First-principles data

SrCuSb (#194), +2% axial strain in the [0001] direction by revPBE => V/N 27.9 Å³/atom
WMoS3Se (#156), -1% (0001) biaxial strain by PBE+D3(BJ) => lattice constant a 3.151 Å, lattice constant c 12.30 Å, density 7.139 g/cm^3, mean distance to the closest neighbouring atom 2.420 Å, d_min(W–first shell) 2.399 Å, distance from tungsten to the furthest atom in its first coordination sphere 2.520 Å
Hf5ZrN6 (P2/m) by DFT-PBE => formation energy -1.83 eV/atom
rock-salt rubidium hydride (#225), -3% (001) biaxial strain by mBJ => directionally averaged hole effective mass (harmonic mean) 1.422 m_e
LaAuCoGe2 (I-4m2) by RPBE (remark: doubtful: it includes the strain energy of another functional's geometry) => formation energy -0.40 eV/atom
SiSSe (P3m1) by PBE+D3(BJ) => average electron effective mass 0.32 m_e
LiMgN (Pnma), -4.5% biaxial strain in the (100) plane, other dimensions held by DFT-PBEsol => static dielectric constant 10.1
lead hafnium oxide (#99), -0.8% axial strain in the [001] direction by PET-OMat-S (machine-learned potential) => strain-induced change in total energy 0.473 meV atom⁻¹, σ (uniaxial, tension positive) -1.337 GPa
SiGe (Pmma), +3.6% uniaxial strain along [001], other dimensions held by GFN1-xTB (tight binding) (remark: without LO-TO splitting) => ω_max(Γ) 399 cm⁻¹; vs experiment: Si0.5Ge0.5 (diamond-type random alloy, Fd-3m): highest zone-centre phonon = 490 cm⁻¹ (film, 300 K, Raman scattering)
Fe3PtNi8 (#47), +3% (100) biaxial strain by EAM (force field) => V/N 11.3 Å³/atom
ZrTiSiGe (#25) by DFT-PBEsol => formation energy -0.61 eV/atom
Zr4AgCu (#12), +2.25% (010) biaxial strain by DFT-r2SCAN => calculated band gap Eg 0.00 eV